Computed values

With PBE+rVV10L, we obtain for TiTa2NbCo8 (R3m) a net spin moment of 0.10 μB/atom.
Calculations on HNiS2 (Cmcm) with r2SCAN yield an electronic DOS in a window of about ±0.2 eV centered on the Fermi energy of 0.233 states/eV per atom.
Calculations on B2 nickel monoaluminide with PBEsol yield a compression modulus of 174 GPa. When it is measured, the bulk modulus is 158 GPa.
Calculations on SnGe (F-43m) with PET-OMAD-S (machine-learned potential) yield a G_VRH of 25.38 GPa, an isotropic Young's modulus in the Voigt–Reuss–Hill (VRH) scheme of 64.97 GPa, an elastic stiffness c11 of 72.35 GPa, an elastic stiffness c12 of 37.69 GPa and an elastic stiffness c44 of 32.77 GPa.
Calculations on ordered W0.5Mo0.5Al5 (P312) (at p = 16 GPa) with RPBE+SOC yield an atomic volume of 14.1 Å³ per atom.
With SevenNet-0 (machine-learned potential), we obtain for ScTaO4 (scandium tantalate) (P21) an atomic volume of 11.2 Å³ per atom.
Calculations on vacancy-ordered double perovskite rubidium hexachloropalladate (Fm-3m) with PBE (remark: without LO-TO splitting) yield a maximum zone-center phonon frequency (no LO-TO splitting) of 323 cm-1.
With HSE06@PBE, we obtain for Be3CdO4 (I-42m) (on the lattice of Be3ZnO4) a calculated minimum direct energy gap of 5.025 eV.
With PBE, we obtain for MnFePdNi5 (Amm2) (+3% (001) biaxial strain) a net spin moment of 1.23 μB/atom.
Calculations on chalcopyrite MgSiP2 (I-42d) (+0.8% uniaxial strain along [001]) with PBEsol yield a lattice parameter a of 5.718 Å, a c lattice constant of 10.16 Å, a theoretical density of 2.287 g/cm3, a mean nearest-neighbour distance of 2.323 Å, a distance from phosphorus to the closest atom in its first coordination shell of 2.250 Å and a maximum distance from P to its first-shell neighbors of 2.250 Å. Experimentally, unstrained MgSiP2 (chalcopyrite, I-42d) has a = 5.718 Å (298 K) and a density of 2.29 g/cm³ (from lattice constants).
With PBE0@PBE, we obtain for ZrSi3O8 (P-4m2) (constrained to the GeSi3O8 lattice) a calculated band gap of 7.28 eV.
Calculations on Ta2CSi (Pmmn) (at p = 3 GPa) with PBE yield an atomic volume of 14.0 Å³ per atom.